Calculated properties

Within PBEsol, Sc4GeSe2S in P2/m (remark: without LO-TO splitting) is found to have an ω_max(Γ) of 301 1/cm.
ScPt2Pb in Fm-3m (on the lattice of ScCo2Pb) was studied in HSE06 (remark: without LO-TO splitting), where its ω_max(Γ) equals 222 1/cm.
FrAgF5 in C2/m (+2% biaxial strain in the (010) plane, other dimensions held) was studied in PET-MAD-S 1.6 (machine-learned potential) (remark: without LO-TO splitting), where its ω_max(Γ) equals 604 1/cm.
Within PBEsol, BaIn2P2 in P63/mmc (remark: without LO-TO splitting) is found to have an ω_max(Γ) of 263 1/cm.
Within PBEsol, InGaBP3 in P63mc (-3% biaxial strain in the (0001) plane, other dimensions held) (remark: without LO-TO splitting) is found to have an ω_max(Γ) of 699 1/cm.
ScAlTe3 in P21/m was studied in PET-OMAD-S+D3(BJ) (machine-learned potential) (remark: without LO-TO splitting), where its ω_max(Γ) equals 389 1/cm.
Within PBEsol, LaRhP in I41md (-1.6% uniaxial strain along [110]) (remark: without LO-TO splitting) is found to have an ω_max(Γ) of 337 1/cm.
Within HSE06, D03 Cu3Al (+1.5% uniaxial strain along [111], other dimensions held) (remark: without LO-TO splitting) is found to have an ω_max(Γ) of 278 1/cm.
3R-WS2 (+4.5% biaxial strain in the (0001) plane) was studied in r²SCAN+D3(BJ) (remark: without LO-TO splitting), where its ω_max(Γ) equals 422 1/cm. As measured, WS2 (P63/mmc) has a highest zone-centre phonon of 438 cm⁻¹ (at 300 K, by infrared reflectance, on a pressed pellet).
Within MACE-MPA-0 (machine-learned potential), Cd6HfO8 in Fm-3m (remark: without LO-TO splitting) is found to have an ω_max(Γ) of 570 1/cm.
Within HSE06, CsRb2LiF4 in Imm2 (remark: without LO-TO splitting) is found to have an ω_max(Γ) of 360 1/cm.
Within PBEsol+D3(BJ), AgLiHgSiS4 in I-4 (remark: without LO-TO splitting) is found to have an ω_max(Γ) of 534 1/cm.